We ran PBE on BaCd2CTe (#156) and found that its bulk modulus B is 45 GPa.

We ran PBE on NiWO4 (#13) (under uniaxial strain of -2.4% in the [100] direction) and found that its largest single-site spin moment (m_max) is 1.548 μB, its strain energy is 3.139 meV/atom and its uniaxial normal stress (compression negative) is -3.613 GPa. In the lab, NiWO4 (P2/c) shows an ordered moment of 2.25 μB (for Ni, by neutron diffraction, on a single crystal).

We ran PBEsol on Sb2FeGaO6 (#146) (-3% (0001) biaxial strain) and found that its total magnetic moment per atom is 0.50 μ_B/atom.

We ran SevenNet-l3i5+D3(BJ) (machine-learned potential) on Ge3As4 (#220) (+0.8% (001) biaxial strain) (remark: without LO-TO splitting) and found that its highest phonon wavenumber at q = 0 (without LO–TO splitting) is 235 cm⁻¹.

We ran TPSS on LaSb3O8 (#8) and found that its electron band mass is 1.40 m_0.

We ran PBE on BAlPSb (#160) (at a pressure of 4 GPa) and found that its density of states within about 0.2 eV of the Fermi energy is 0.311 states/eV per atom.

When BaTiV2O8 (I-4m2) (at 6 GPa) is calculated with PBE, the calculated E_gap is 1.55 eV.

When GaAl2As3 (#156) is calculated with PBE (remark: doubtful), the direction-averaged optical dielectric constant is 11.28.

When MgNiO2 (#12) is calculated with WC+U, the largest single-site spin moment (m_max) is 1.798 μB.

When Tl2ZnZrS4 (C2/m) (+3% biaxial strain in the (001) plane, other dimensions held) is calculated with PET-MAD-S 1.6 (machine-learned potential), the strain energy is 10.29 meV/atom and the direction-averaged in-plane stress σip (positive for tension) is 2.154 GPa.

When La2TaAsO8 (Cm) (-2% biaxial strain in the (001) plane) is calculated with PBE, the strain energy is 3.591 meV/atom and the direction-averaged in-plane stress σip (positive for tension) is -2.213 GPa.

When AgCd2AlTe4 (#25) is calculated with PBEsol, the density of states within about 0.4 eV of the Fermi energy is 0.044 states/eV per atom.

When ordered Hf0.75Ti0.25B (#65) is calculated with PBEsol, the density of states within about 0.2 eV of the Fermi energy is 0.537 states/eV per atom.

When AgNiAsBr (#160) is calculated with PBE, the density is 6.587 g cm⁻³, the ⟨dNN⟩ is 2.529 Å, the cell parameter a is 3.578 Å, the length of lattice vector c is 21.93 Å and the average Br-site bond length (4 nearest neighbors) is 2.618 Å.

We ran PBE on YLuV2O8 (I-4m2) (+3% biaxial strain in the (001) plane, other dimensions held) and found that its calculated E_gap is 2.92 eV.

We ran PBEsol on VTaNb2N4 (#156) (P3m1 ordering, 14% unlike pairs) and found that its V/N is 10.1 Å³/atom.

When Na6PBi (#187) (+0.75% (0001) biaxial strain) is calculated with PBEsol0, the calculated E_gap is 0.97 eV.

We ran PBE on an atomically thin sheet of CuInSe2 and found that its ⟨dNN⟩ is 2.635 Å, its distance between the outermost atomic planes is 3.258 Å, its cell parameter a is 4.141 Å and its average Se-site bond length (4 nearest neighbors) is 2.635 Å.

When Ga3AlSb2As2 (#115) is calculated with PBEsol, the formation energy from the elements is -0.18 eV per atom.

When Ag6ZnSn (#25) is calculated with r²SCAN, the longest Ag–X distance (X = first-shell neighbor) is 3.076 Å.

We ran PBEsol on Hg4S2SeTe (P3m1) (remark: doubtful) and found that its formation energy from the elements is -0.14 eV per atom.

When Ta2NbGe6 (C222) is calculated with PBEsol, the cell parameter a is 4.937 Å, the lattice parameter b is 8.551 Å, the length of lattice vector c is 6.753 Å, the density is 10.38 g cm⁻³, the ⟨dNN⟩ is 2.657 Å and the shortest Ta–neighbor distance in the first coordination shell is 2.670 Å.

We ran HSE06 on ordered Sn0.5Ge0.5Se2 (#65) and found that its calculated E_gap is 0.00 eV.

When Zr2As3PS12 (#6) (+2.25% [001]/[010] shear strain) is calculated with PBEsol, the directional harmonic mean hole mass ⟨1/mh*⟩⁻¹ is 0.881 m_0.